[r2SCAN+rVV10] MoSTe (P3m1): calculated band-gap energy = 0.00 eV
[LDA] intermetallic Fe₃Co₂(0001) surface (R3̄m), 8.2 Å thin film: work function φ = 4.22 eV
[PBEsol] indium gallium telluride InGaTe₂ (R3̄m), In-site Pb, on 1 of 7 sublattice sites: length of lattice vector a = 4.253 Å, c lattice constant = 20.64 Å, average of the 6 shortest interatomic distances from the doping site = 3.126 Å, ΔV/V (per-atom volumes) = 1.181 %
[MACE-MPA-0 (machine-learned potential)] BaPbRuSnO6 (I-4): highest Γ-point phonon frequency of the simulation cell = 621.6 1/cm
[PBEsol] NaCrSe2 (R-3m): largest local spin magnetic moment μ_spin = 2.794 μB; vs experiment: ordered moment 2.36 μB (for Cr, powder neutron diffraction)
[PBE] CeNi₂SiGe(100) surface (I4mm), 4.1 Å thin film (remark: doubtful: the average over energy may be far from the value at the Fermi level itself, and can even change the other way): density of states N(E) averaged over approximately EF ± 0.2 eV = 1.789 states/eV per atom
[PBE] ferroselite (FeSe₂): calculated largest energy gap near the Fermi level = 0.322 eV, calculated gap between the highest occupied and lowest unoccupied levels = 0.322 eV; vs experiment: band gap 0.9 eV
[HSE06@PBE] barium lanthanum tantalum oxide Ba₂LaTaO₆ (C2/m), (010) slab, 9.2 Å thin film: electron affinity (EA) = 2.61 eV
[LDA] Sc₂GaPO₇ (Cm) (remark: doubtful: the cell and its end members may not have kept one structure): mixing energy relative to Ga₃PO₇ and Sc₃PO₇ in the R3m structure = -23.98 meV per atom
[r2SCAN] hafnium zirconium niobium nitride HfZrNbN₃ (Imm2), (010) slab, 6.8 Å thin film: density of states N(E) averaged over approximately EF ± 0.2 eV = 0.330 states/eV per atom
[SevenNet-0+D3(BJ) (machine-learned potential)] PtSSe (P3m1), neutral H interstitial, 24-atom cell, from the pure elements: E_f = 0.07 eV
[revTPSS] zinc-blende HfC (F-43m), (110) surface, 3.6 Å film: calculated band-gap energy = 0.73 eV
[LDA] alpha-GeS, atomically thin sheet, 1L nanosheet: ionisation energy = 5.46 eV; vs experiment: GeS (orthorhombic (GeS-type, Pnma)): ionisation energy 5.7 eV (photoemission)
[LDA] diamond-cubic Ge, neutral interstitial F, periodic cell with 32 atoms: density of states N(E) averaged over approximately EF ± 0.4 eV = 0.112 states/eV per atom
[PBEsol] tetragonal BaFe₂As₂(101) surface (I4/mmm), 3.7 Å thin film: work function φ = 4.17 eV; vs experiment: BaFe2As2 (122-type iron arsenide, I4/mmm): work function 1.8 eV ((001) face, photoemission spectroscopy)
[PET-OMat-S+D3(BJ) (machine-learned potential)] Ag2CO3 (P21/m), (001) surface, 5.0 Å film: E_surf = 0.59 J/m²